{"compound": "La5Ag3", "space_group": "P4/mmm", "system": "(110) surface, 13.3 Å film", "method": "HSE06", "computed band gap E_g [eV]": 0.00}
{"compound": "BaNiO2(1 0 0)", "space_group": "Cmcm", "system": "14.1 Å thick film", "method": "HSE06", "IP [eV]": 4.37}
{"compound": "TiSiGe(0 0 1)", "space_group": "P2/c", "system": "6.3 Å thick film", "method": "PBEsol", "specific surface energy [J m-2]": 1.85}
{"compound": "Pb3Sn2S5", "space_group": "Immm", "system": "neutral Pb vacancy (site 2 of 2), 30-atom cell", "method": "r2SCAN", "mean outward relaxation of the nearest neighbours around the defect [Å]": 0.092, "greatest distance moved by any host atom [Å]": 0.393}
{"compound": "BaAg5Zn2(1 0 0)", "space_group": "Immm", "system": "10.4 Å thick film", "method": "N12", "workfunction [eV]": 3.08}
{"compound": "K2H4CdCr2O10", "space_group": "P-1", "method": "HSE06", "unit-cell parameter a [Å]": 5.949, "lattice parameter b [Å]": 6.488, "c-axis lattice parameter [Å]": 7.720, "experiment": "a = 5.896, b = 6.446, c = 7.596 Å (single crystal, single-crystal X-ray diffraction, on the paper's own axes)"}
{"compound": "Cs2H2SSe", "space_group": "P1", "system": "neutral hydrogen vacancy (V_H) (next to 1 S), simulation box of 36 atoms", "method": "DD-r2SCANH", "remark": "doubtful", "computed widest gap in the density of states around E_F [eV]": 3.491}
{"compound": "H4MnPO5F", "space_group": "P-1", "method": "LDA+U", "computed widest gap in the density of states around E_F [eV]": 3.808, "computed HOMO-LUMO gap [eV]": 3.808}
{"compound": "Cs4Au2AsBi", "space_group": "Amm2", "method": "r2SCAN", "unit-cell parameter a [Å]": 7.144, "lattice parameter b [Å]": 11.55, "c-axis lattice parameter [Å]": 7.903}
{"compound": "6H-perovskite Ba3LaRu2O9", "method": "PBEsol", "DOS within ~0.4 eV of E_F [states/eV per atom]": 0.379, "spin polarization near the Fermi level [%]": -50.42, "highest spin magnetic moment among all atomic sites [Bohr magnetons]": 0.802, "experiment": "ordered moment 1.3 μB (6-layer polytype, for Ru, 1.5 K, neutron powder diffraction)"}
{"compound": "Fe4CoGa2", "space_group": "R-3m", "system": "substitutional zinc on the iron site (Zn_Fe) (next to 3 Co, 7 Fe and 4 Ga), 1 out of 16", "method": "HSE06", "remark": "doubtful: it includes the strain energy of another functional's geometry", "substitution energy E_sub [eV]": 0.01}
{"compound": "Li2MgGeS4", "space_group": "I-4", "system": "Sb substituting for Ge, 1 in 5", "method": "mTASK", "net magnetic moment of the simulation cell (spin only) [Bohr magnetons]": 0.992, "highest spin magnetic moment among all atomic sites [Bohr magnetons]": 0.143}